First-principles data

strontium tetraborate (SrB$_{4}$O$_{7}$) in P1 by DFT-PBE → average volume per atom 11 Å³/atom [experimental value: SrB4O7 (Pmn21): volume 8.42 Å³/atom (diffraction)]